Computed values

CsTmZnTe3 (Cmcm)
functional: r2SCAN+rVV10
formation energy per atom: -1.29 eV/atom

YZrSb (I4/mmm)
functional: r2SCAN+rVV10
remark: the magnetic order is undecided
largest atomic magnetic moment: 0.08 μB
spontaneous magnetization: 0.05 T
abs((N_↑ − N_↓)/(N_↑ + N_↓)) at E_F: 21 %
E(lowest non-FM order) − E(FM): 0.0 meV per magnetic atom

Hf1 In4 Se8 (R3m, rhombohedral)
functional: the study of doping limits (r2SCAN+rVV10, against HSE06's band edges)
p-type Fermi-level pinning energy above the valence-band maximum: 0.62 eV
n-type dopability limit below the conduction-band minimum (CBM): -0.33 eV
lower of the n-type and p-type doping limits: -0.33 eV

Mg2 N3 Nb1 (C2/c, monoclinic)
functional: r²SCAN
electronic contribution to the dielectric constant from r2SCAN: 6.04

Co1 Ru1 (Pmma, orthorhombic)
functional: r²SCAN
energy gain of noncollinear order over the lowest collinear state: 0.0 meV per magnetic atom
energy gain of noncollinear order at fixed geometry: 0.0 meV per magnetic atom
energy gain of noncoplanar order over the lowest coplanar or collinear state: 0.0 meV per magnetic atom
stabilisation energy of the lowest-energy order found (collinear or non-collinear) with respect to the candidate's own magnetic order: 0.0 meV per magnetic atom
net magnetic moment per magnetic atom with unconstrained spin directions: 0.00 μB
μ₀M (noncollinearity allowed): 0.00 T

1T-zirconium(IV) telluride (P-3m1, trigonal)
functional: optB86b-vdW
calculated density: 6.45 g/cm3
energy relative to competing phases: -51 meV atom⁻¹
N(E_F): 0.33 per eV per atom
measured: density 6.38 g/cm³

Ge1 In2 Te1 (P-4m2, tetragonal)
functional: HSE
calculated smallest direct gap: 0.50 eV
calculated E_g^SOC: 0.36 eV

Cd2 O3 Zn1 (Imm2, orthorhombic)
functional: HSE
calculated energy gap: 1.27 eV

MgCN2 (R-3m)
functional: HSE
calculated smallest direct gap: 5.90 eV

Ba1 N3 W1 (P21/c, monoclinic)
functional: r²SCAN
electronic contribution to the dielectric constant from r2SCAN: 7.28

O4 Sn2 Ti1 (P42/mbc, tetragonal)
functional: DD-r2SCANH with spin-orbit coupling
calculated energy gap: 2.31 eV
measured: optical gap 1.5 eV (roughly, the onset of the photovoltage, at an unstated temperature, by surface photovoltage spectroscopy, on a powder)

Sb4 Sr3 Zn2 (C2/m, monoclinic)
functional: r2SCAN+rVV10
formation energy per atom: -0.86 eV/atom

Be1 Si2 Ti2 (P4/mbm, tetragonal)
functional: r²SCAN
calculated density: 3.87 g/cm3
energy relative to competing phases: 194 meV atom⁻¹
E_coh per atom: 4.98 eV/atom
N(E_F): 0.73 per eV per atom

Ir2 Mg1 Si1 (Fm-3m, cubic)
functional: r²SCAN
net spin moment: 0.00 μB per atom

B1 La1 Ni2 Pt1 (Imma, orthorhombic)
functional: r2SCAN, for its lowest face
specific surface energy: 1.39 J/m^2
work function: 3.29 eV

Ba2InGaO5 (Imma), (130) surface
functional: r²SCAN
remark: perhaps lowered by a distortion
surface energy σ: 1.10 J/m^2

Cs3MnCl6 (I4/mmm)
functional: r2SCAN+U+rVV10
cell volume per atom: 34.8 Å³ per atom

C49 hafnium digermanide, (001) facet
functional: r2SCAN+rVV10
surface energy σ: 1.38 J/m^2

Co1 Ge1 V6 (Pm-3, cubic)
functional: r²SCAN
calculated density: 7.07 g/cm3
energy relative to competing phases: 39 meV atom⁻¹
E_coh per atom: 4.81 eV/atom
N(E_F): 1.25 per eV per atom

O9 Sr2 Ta5 (P4/mmm, tetragonal)
functional: r²SCAN
elongation of the equilibrium crystal habit: 1
particle flatness (Wulff model): 1.148
Wulff area ratio A_{hkl}/A_total for the dominant form: 31 %
weighted surface energy of the Wulff shape: 1.47 J/m^2
nanoparticle formation energy (size 5 nm): -2.653 eV/atom
sphericity Ψ of the equilibrium particle shape: 0.90

CuAu-ordered In0.5Al0.5As
functional: r2SCAN+rVV10
bulk elastic modulus: 69 GPa

Al10 Mg1 O16 (Cm, monoclinic)
functional: NEVPT2
Ni(II) ³T2 crystal-field band energy: 1.314 eV
d–d excitation energy to the ³T_1(F) state of nickel(II): 2.19 eV
ligand-field excitation energy to the ³T_1(P) state of nickel(II): 3.73 eV

Ni8 Zn1 (I4/mmm, tetragonal)
functional: r²SCAN
largest atomic magnetic moment: 0.68 μB
spontaneous magnetization: 0.57 T
abs((N_↑ − N_↓)/(N_↑ + N_↓)) at E_F: 71 %
E(lowest non-FM order) − E(FM): 46 meV per magnetic atom

Lu2TiO5 (Cmcm), O vacancy
functional: the study of a defect in HSE06 (with r2SCAN's lattice and size correction)
energy distance from the anion vacancy's deepest charge transition level to the closer band edge with the HSE06 hybrid functional: 1.16 eV
HSE06 donor ionization energy: 0.92 eV